[DFT-PBEsol] C (space group R-3m), under +0.5% of biaxial strain in the (111) plane: cell parameter a = 2.528 Å, c-axis length = 6.151 Å
[DFT-PBEsol] Fe2Co3Ni3 (space group P-4m2), Au substituting for Co (next to 2 Co, 4 Fe and 6 Ni), 1 in 12: cell parameter a = 3.523 Å, c-axis length = 6.966 Å, average nearest-neighbor distance at the 12-coordinate dopant site = 2.552 Å, relative change in volume per atom = 2.153 %
[PBE+D3(BJ)] SnZrS4 (space group P-3m1, no. 164): cell parameter a = 3.651 Å, c-axis length = 23.02 Å
[DFT-PBEsol] AlNbTiC (space group P-3m1, no. 164): cell parameter a = 3.062 Å, c-axis length = 13.77 Å, ρ = 5.340 g cm⁻³, average nearest-neighbour interatomic distance = 2.312 Å, separation of the closest pair of atoms = 2.099 Å
[DFT-PBEsol] diamond cubic Si (space group Fd-3m): cell parameter a = 5.431 Å [measured: a = 5.43 Å (face-centred cubic)]
[DFT-PBE] CuCaF4 (space group I4/mcm, no. 140): cell parameter a = 5.496 Å, c-axis length = 10.45 Å [measured: a = 5.377, c = 10.32 Å (diffraction)]
[DFT-PBEsol] MgZn2O3 (space group P63mc), Ni substituting for Zn (site 1 of 2), 1 in 12: cell parameter a = 3.259 Å, c-axis length = 15.44 Å, average nearest-neighbor distance at the 4-coordinate dopant site = 1.958 Å, relative change in volume per atom = -0.212 %
[PBE+D3(BJ)] epsilon-GaTe (space group P-6m2), Pb substituting for Ga (site 1 of 2), 1 in 16: cell parameter a = 4.110 Å, c-axis length = 16.62 Å, average nearest-neighbor distance at the 4-coordinate dopant site = 2.900 Å, relative change in volume per atom = 2.008 %
[DFT (LDA)] Mo (space group Im-3m): cell parameter a = 3.110 Å [measured: a = 3.15 Å (bcc, 298 K)]
[DFT-r2SCAN] TiZrHfN3 (space group P3m1, no. 156): cell parameter a = 3.158 Å, c-axis length = 7.692 Å
[DFT-PBE] SiGe5N8 (space group I-4, no. 82): cell parameter a = 6.830 Å, c-axis length = 6.768 Å
[PBE+D3(BJ)] MoSSe (space group P63mc, no. 186), N on the S site (N_S), 1 out of 8: cell parameter a = 3.201 Å, c-axis length = 12.31 Å, average nearest-neighbor distance at the 3-coordinate dopant site = 1.998 Å, relative change in volume per atom = -1.284 %
[DFT (LDA)] TiZrHf2O8 (space group P-4m2, no. 115): cell parameter a = 3.909 Å, c-axis length = 10.24 Å
[DFT-r2SCAN] rock-salt HfN (space group Fm-3m) (remark: doubtful: two programs disagree under PBEsol): cell parameter a = 4.511 Å, average nearest-neighbour interatomic distance = 2.256 Å [measured: a = 4.5 Å (NaCl type)]
[DFT-PBEsol] TaTiSi2 (space group Immm, no. 71): cell parameter a = 3.534 Å, unit-cell parameter b = 4.483 Å, c-axis length = 7.489 Å, ρ = 7.977 g cm⁻³, average nearest-neighbour interatomic distance = 2.561 Å, separation of the closest pair of atoms = 2.548 Å
[DFT-r2SCAN] TiAl (space group P-6m2): cell parameter a = 2.871 Å, c-axis length = 4.630 Å
[DFT-PBE] ZrHfCo4Si4 (space group Cmmm, no. 65), Ge on the Si site (Ge_Si) (site 1 of 2), 25% Ge-doped: cell parameter a = 5.311 Å, unit-cell parameter b = 9.736 Å, c-axis length = 5.312 Å, average nearest-neighbor distance at the 5-coordinate dopant site = 2.324 Å, relative change in volume per atom = 2.133 %
[rev-vdW-DF2] MoWSeTe3 (space group P3m1, no. 156): cell parameter a = 3.474 Å, c-axis length = 13.84 Å, ρ = 8.512 g cm⁻³, average nearest-neighbour interatomic distance = 2.674 Å, average distance between Te and its 3 nearest neighbours = 2.725 Å
[DFT-PBEsol] NbTaN2 (space group P-6m2, no. 187): cell parameter a = 2.929 Å, c-axis length = 5.730 Å
[DFT-PBE] MoN (space group P63/mmc), Nb substituting for Mo (site 2 of 2), 1 in 16: cell parameter a = 2.864 Å, c-axis length = 11.43 Å, average nearest-neighbor distance at the 6-coordinate dopant site = 2.230 Å, relative change in volume per atom = 0.421 %
[DFT-r2SCAN] Al3Ga3As3SbP2 (space group P31m, no. 157): cell parameter a = 6.933 Å, c-axis length = 6.586 Å
[DFT-PBEsol] TiHfCN (space group R-3m), B substituting for C, 25% B: cell parameter a = 3.134 Å, c-axis length = 30.77 Å, average nearest-neighbor distance at the 6-coordinate dopant site = 2.285 Å, relative change in volume per atom = 1.396 %
[PBE+D3(BJ)] AlOCl (space group Pmmn, no. 59): cell parameter a = 3.149 Å, unit-cell parameter b = 3.635 Å, c-axis length = 7.825 Å [measured: a = 3.61, b = 3.62, c = 7.67 Å (diffraction, on the paper's own axes)]
[DFT-PBEsol] Si4CGe3 (space group Amm2, no. 38): cell parameter a = 3.693 Å, unit-cell parameter b = 7.539 Å, c-axis length = 10.59 Å